We ran PBEsol+U on Gd4O4SeS (space group C2/m, No. 12) and found that its magnetic moment is 2.80 μB/atom. When CaZrPd2 (space group P4/mmm) is calculated with SevenNet-l3i5 (machine-learned potential), the Voigt–Reuss–Hill shear modulus is 21.61 GPa, the Young's modulus E in the Hill approximation is 59.68 GPa, the single-crystal elastic constant C11 is 114.8 GPa, the single-crystal elastic constant C12 is 78.21 GPa, the single-crystal elastic constant C13 is 61.53 GPa and the single-crystal elastic constant C33 is 118.5 GPa. We ran DFT-PBEsol on InCuHfSe3 (space group Cmcm) and found that its unit cell dimension a is 3.754 Å, its cell parameter along the b axis is 14.14 Å, its lattice constant c is 9.920 Å, its density is 7.489 g cm⁻³ and its average nearest-neighbor distance ⟨dNN⟩ is 2.576 Å. We ran GLLB-SC on BeSiAs2 (space group Pna2_1, No. 33) and found that its CBM effective mass is 0.34 m₀. We ran DFT-HSE06 on CsSnI3 (space group I4/mcm, No. 140) and found that its V/N is 47.9 Å^3/atom. Experiment gives CsSnI3 (Pnma) a volume of 43.59 Å³/atom (300 K, diffraction). When Sr3Tl2As4 (space group C2/m, No. 12) is calculated with DFT-PBEsol, the calculated band-gap energy is 0.00 eV. We ran DFT-HSE06 on Be2Zn3Se5 (space group R3m) and found that its calculated minimum direct band gap is 2.979 eV. When ZnHfO3 (space group R3c, No. 161) is calculated with mTASK, the CBM effective mass is 0.44 m₀. We ran Hartree-Fock on AgMnInS3 (space group P1) (-1% biaxial strain in the (001) plane) and found that its V/N is 26.8 Å^3/atom. When CuSbSiTe4 (space group I-4, No. 82) is calculated with DFT-HSE06, the V/N is 33.9 Å^3/atom. We ran DFT-PBEsol on Ca3AgMg2 (space group P4/mmm, No. 123) and found that its near-Fermi-level density of states (DOS, window half-width ≈ 0.2 eV) is 0.843 states/eV per atom, its Voigt–Reuss–Hill shear modulus is 14.01 GPa, its Young's modulus E in the Hill approximation is 36.39 GPa, its single-crystal elastic constant C11 is 45.74 GPa, its single-crystal elastic constant C12 is 20.97 GPa and its single-crystal elastic constant C13 is 26.44 GPa. We ran DFT-PBEsol on delafossite AgAlO2 (space group R-3m, No. 166) and found that its heat of formation is -2.06 eV per atom. We ran rVV10 on HRhS2 (space group Pmn2_1, No. 31) and found that its CBM effective mass is 0.31 m₀. We ran PET-OMAD-S (machine-learned potential) on MgZn3Se3Te (space group P3m1, No. 156) (biaxial ε∥ = -1%, (11-20) plane) and found that its E_strain is 1.389 meV atom⁻¹ and its mean biaxial stress (tension positive) is -0.889 GPa. We ran r2SCAN+SOC on PbSnSe2 (space group P4/mmm, No. 123) (biaxial ε∥ = -1.6%, (001) plane) and found that its calculated band-gap energy is 0.00 eV. We ran DFT-r2SCAN on awaruite (Ni3Fe) (biaxial ε∥ = -1.2%, (001) plane) and found that its near-Fermi-level density of states (DOS, window half-width ≈ 0.2 eV) is 0.587 states/eV per atom, its ⟨vF⟩ is 3.886 10⁵ m/s, its spin polarization near EF is -55.25 %, its highest spin magnetic moment among all atomic sites is 3.200 μ_B, its E_strain is 2.998 meV atom⁻¹ and its mean biaxial stress (tension positive) is -3.705 GPa. Measurements on unstrained Ni3Fe (Cu3Au type, Pm-3m) find an ordered moment of 2.99 μB (for Fe, ordered state).